Within GGA-PBE, MgZnSSe in Pmm2, no. 25 (under uniaxial strain of +2% in the [001] direction, other dimensions fixed) is found to have a low-frequency dielectric constant of 8.8.

Within GGA-PBE, LaYS3 in P3m1 (+1.2% uniaxial strain along [0001]) (remark: doubtful) is found to have a low-frequency dielectric constant of 21.3.

double perovskite Ba₂CaMoO₆ (+1.5% (001) biaxial strain) was studied in GGA-PBE, where its low-frequency dielectric constant equals 83.7.

VCoSi in F4̄3m, no. 216 (-3% (001) biaxial strain) was studied in GGA-PBEsol (remark: doubtful), where its low-frequency dielectric constant equals 41.8.

Mg₂ZnO₃ in P3̄m1, no. 164 (+0.75% (0001) biaxial strain) was studied in GGA-PBEsol, where its low-frequency dielectric constant equals 14.5.

Within GGA-PBEsol, LaYO₃ in P3m1, no. 156 is found to have a low-frequency dielectric constant of 21.7. As measured, LaYO3 (Pnma) has a static permittivity of 29 (film, La2O3 and Y2O3 combined 1:1).

Al2BN3 in P3m1 was studied in r²SCAN, where its low-frequency dielectric constant equals 11.1.

Within PBE+D3(BJ), MgB₂F₈ in P3̄m1, no. 164 is found to have a low-frequency dielectric constant of 3.6.

Within GGA-PBEsol, KMgYN₂ in P4̄m2, no. 115 (pressurized to 1 GPa) is found to have a low-frequency dielectric constant of 11.6.

Within GGA-PBEsol, La₂PbSnO₆ in R3̄, no. 148 is found to have a low-frequency dielectric constant of 26.2.

GaAl₇P₈ in Pm, no. 6 (-2% strain applied along the [010] axis) was studied in GGA-PBEsol, where its low-frequency dielectric constant equals 10.8.

LuGa2AlO6 in R3 was studied in GGA-PBE, where its low-frequency dielectric constant equals 15.6.

wurtzite BeTe in P6₃mc, no. 186 (-0.75% strain applied along the [112̄0] axis) was studied in GGA-PBEsol, where its low-frequency dielectric constant equals 8.4.

hexagonal LaCl3 in P63/m was studied in GGA-PBE, where its low-frequency dielectric constant equals 10.2. Experimentally, it has a static permittivity of 9.56 (hexagonal, single crystal, along c, 82 K, IR reststrahlen reflection fit).

rutile GeO2 in P42/mnm (-1% biaxial strain in the (001) plane) was studied in PBE+D3(BJ)-ATM, where its low-frequency dielectric constant equals 14.0. As measured, unstrained GeO2 (P42/mnm) has a static permittivity of 14.5 (single crystal, in the basal plane, infrared reflectance).

YSeH in P-6m2 (+1.5% biaxial strain in the (0001) plane, other dimensions held) was studied in GGA-PBE, where its low-frequency dielectric constant equals 15.3.

Y₂O₃ in R3̄c, no. 167 (-1.5% (0001) biaxial strain) was studied in GGA-PBE, where its low-frequency dielectric constant equals 15.9. As measured, unstrained Y2O3 (Ia-3) has a static permittivity of 15 (approximate value).

Within GGA-PBEsol, BaSrTi₂O₆ in Pmm2, no. 25 (pressurized to 9 GPa) is found to have a low-frequency dielectric constant of 279.9. Measurements on Ba0.5Sr0.5TiO3 (alloy, Pm-3m) at ambient pressure find a static permittivity of 1994 (ceramic, 298 K, at 100 MHz).

Within GGA-PBEsol, ScN in P6₃mc, no. 186 (constrained to the GaN lattice) is found to have a low-frequency dielectric constant of 11.2. In the lab, ScN (Fm-3m) shows a static permittivity of 29.5 (film, spectroscopic ellipsometry).

Within GGA-PBEsol, rock-salt NaCl in Fm-3m is found to have a low-frequency dielectric constant of 5.9. Experimentally, it has a static permittivity of 5.9 (halite, at 1 MHz).

SrTiO₃ in Amm2, no. 38 (-2% (010) biaxial strain) was studied in GGA-PBE, where its low-frequency dielectric constant equals 155.4. Measurements on unstrained SrTiO3 (cubic, Pm-3m) find a static permittivity of 310.

anatase-type SnO₂ (+1.2% (001) biaxial strain) was studied in r²SCAN, where its low-frequency dielectric constant equals 9.1. As measured, unstrained SnO2 (P42/mnm) has a static permittivity of 9 (ceramic).

Al₂Se₂ClBr in Pmm2, no. 25 (+1.2% (001) biaxial strain) was studied in PBE+D3(BJ), where its low-frequency dielectric constant equals 17.5.

Al4P3As in Amm2 (+2% biaxial strain in the (001) plane) was studied in GGA-PBE, where its low-frequency dielectric constant equals 10.9.

Within GGA-PBE, 4H-SiC in P63mc is found to have a low-frequency dielectric constant of 10.6. As measured, it has a static permittivity of 9.66 (4H, 300 K).

Within GGA-PBE, alpha-Li₃N (+1% (0001) biaxial strain) (remark: doubtful) is found to have a low-frequency dielectric constant of 11.4. Experiment gives unstrained Li3N (P6/mmm) a static permittivity of 10.5 (in the basal plane, infrared reflectivity).

Within GGA-PBEsol, Ba₂ZrSnO₆ in P4/mmm, no. 123 (+2.4% (110) biaxial strain) is found to have a low-frequency dielectric constant of 42.6.

MgCdTe₂ in R3m, no. 160 (biaxially strained by +1.5% in the (0001) plane, cell otherwise fixed) was studied in GGA-PBEsol (remark: doubtful), where its low-frequency dielectric constant equals 10.0.

Within GGA-PBE, Al₅P₂As₃ in R3m, no. 160 is found to have a low-frequency dielectric constant of 11.1.

Within GGA-PBEsol, Al₃AsSb₂ in Imm2, no. 44 (remark: doubtful) is found to have a low-frequency dielectric constant of 13.2.

Within GGA-PBE, GeSiO₄ in Cmmm, no. 65 (+0.5% (100) biaxial strain) is found to have a low-frequency dielectric constant of 13.9.

InScN₂ in P3m1, no. 156 (-1% strain applied along the [11̄00] axis) was studied in GGA-PBEsol, where its low-frequency dielectric constant equals 12.9.